Relaxed structures from a DFT study of AlSb (F-43m) with C on 6.25% of the Sb sites (1.1×10²¹ cm⁻³); periodic array of neutral dopants, at the undoped r2SCAN+rVV10 lattice

They can include metastable forms, forms that only their symmetry keeps from distorting, and reference structures, such as a clean host or a free molecule. Many lattices were held, and may come from another functional.

A doped cell (Al16CSb15), relaxed in r2SCAN on the undoped crystal's lattice:
{"group": "I-43m", "cell": {"a": 12.316}, "sites": [["Al", "8c", 0.096, 0.096, 0.904], ["Al", "24g", 0.1259, 0.371, 0.629], ["C", "2a", 0, 0, 0], ["Sb", "6b", 0, 0, 0.5], ["Sb", "24g", 0.002, 0.2417, 0.7583]]}
